First-principles data

Crystal; Symmetry; System; Method; Calculated Eg^dir [eV]; lab value
tetragonal rutile tin dioxide; -; under biaxial strain of +2% in the (001) plane; GW (G0W0@PBEsol); 2.163; unstrained SnO2 (P42/mnm): band gap 3.3 eV (powder, diffuse-reflectance absorption edge)
Ba2TiSnO6; Fm-3m; -; DFT-PBEsol; 3.068; -
NaKTe; Pnma, #62; using the KNaSe cell parameters; HSE06@PBE; 3.629; -
CaB2SnO6; R-3; -; HSE06@PBE; 5.805; -
lead metastannate (PbSnO3); P4mm, #99; -; AM05; 2.097; PbSnO3 (Fd-3m): band gap 2.8 eV (powder, UV-vis diffuse reflectance)
ordered Hf0.5Ti0.5I4; P2, #3; +1% strain applied along the [100] axis; PBE+D3(BJ); 1.107; -
Ga2InYO6; P-3m1, #164; -; DFT (r2SCAN); 2.843; -
SnSi5; C2/m, #12; biaxially strained by +3% in the (100) plane, cell otherwise fixed; r²SCAN+rVV10; 0.697; -